We ran r²SCAN on AlB$_4$N$_4$P in R3m, No. 160 and found that its average volume per atom is 7.9 Å^3/atom.
When BaPt3Ga4 in P4/mmm is calculated with N12, the average volume per atom is 19.5 Å^3/atom.
We ran PBEsol on AgF6Fr2Ga in Fm-3m (biaxial ε∥ = -1.5%, (111) plane) and found that its average volume per atom is 17.1 Å^3/atom.
We ran optB88-vdW on CsRbPbBrI3 in Imm2 and found that its average volume per atom is 50.5 Å^3/atom.
When In$_2$Se (indium(I) selenide) in P$\bar{3}$m1, No. 164 is calculated with HSEsol+SOC, the average volume per atom is 26.6 Å^3/atom.
Measurements on LaSF (P4/nmm) find a volume of 18.96 Å³/atom (diffraction). When LaSF in P-6m2 is calculated with r²SCAN, the average volume per atom is 19.8 Å^3/atom.
Measurements on unstrained BaFeO3 (R3m) find a volume of 13.08 Å³/atom (293 K, diffraction). We ran PET-OMat-S (machine-learned potential) on cubic BaFeO3 in Pm-3m (+2.4% biaxial strain in the (111) plane) and found that its average volume per atom is 13.5 Å^3/atom.
When MoPt2-type WPt$_2$ (biaxially strained by +2% in the (001) plane) is calculated with r²SCAN, the average volume per atom is 15.6 Å^3/atom.
When La$_5$In in P4/mmm, No. 123 is calculated with SevenNet-0 (machine-learned potential) (remark: doubtful: it relaxed to a cell whose proportions differ from the given one's by over 8%), the average volume per atom is 35.3 Å^3/atom.
We ran PET-MAD-S 1.6 (machine-learned potential) on ordered AgIn$_{0.5}$Ga$_{0.5}$O$_2$ in P$\bar{6}$m2, No. 187 and found that its average volume per atom is 13.3 Å^3/atom.
As measured, InSb (F-43m) has a volume of 33.98 Å³/atom (diffraction). When super-Cmcm indium antimonide is calculated with r2SCAN-L (remark: doubtful: it relaxed to a cell whose proportions differ from the given one's by over 8%), the average volume per atom is 29.0 Å^3/atom.
We ran PBEsol on ordered Sc$_{0.2}$In$_{0.6}$Al$_{0.2}$N in R3m, No. 160 (uniaxially strained by +1% along [1$\bar{1}$00]) and found that its average volume per atom is 14.3 Å^3/atom.
We ran optB88-vdW on BaSrCu2As2 in P-3m1 and found that its average volume per atom is 23.9 Å^3/atom.
We ran r²SCAN on ordered GeS$_{1.75}$Te$_{0.25}$ in R3m, No. 160 and found that its average volume per atom is 20.9 Å^3/atom.
Measurements on CdGeP2 (I-42d) find a volume of 22.15 Å³/atom (diffraction). We ran PBEsol on chalcopyrite CdGeP2 in I-42d and found that its average volume per atom is 22.1 Å^3/atom.
When SrCaTe6 in P-4 is calculated with r²SCAN, the average volume per atom is 32.6 Å^3/atom.
We ran PET-MAD-S 1.6+D3(BJ) (machine-learned potential) on BiSbTe$_5$ in Cm, No. 8 (uniaxially strained by -1% along [010]) and found that its average volume per atom is 37.3 Å^3/atom.
We ran OFR2 on TiVB$_4$ in P6/mmm, No. 191 and found that its average volume per atom is 8.1 Å^3/atom.
When ScZr$_3$Ge$_2$ in P$\bar{4}$m2, No. 115 is calculated with MS0, the average volume per atom is 19.9 Å^3/atom.
Experiment gives GdAlO3 (Pnma) a volume of 10.38 Å³/atom (295 K, diffraction). We ran PBEsol on GdAlO3 in R-3c and found that its average volume per atom is 10.2 Å^3/atom.
When Al$_8$AsN$_7$ in F$\bar{4}$3m, No. 216 is calculated with r²SCAN, the average volume per atom is 11.7 Å^3/atom.
When Sc$_2$C (discandium carbide) in R$\bar{3}$m, No. 166 is calculated with PET-OMAD-S (machine-learned potential), the average volume per atom is 17.2 Å^3/atom.
When ordered Hf$_{0.5}$ZrTi$_{0.5}$N in Pm, No. 6 is calculated with r²SCAN, the average volume per atom is 15.0 Å^3/atom.
We ran r²SCAN on Al$_2$Se$_2$Te in Immm, No. 71 and found that its average volume per atom is 24.0 Å^3/atom.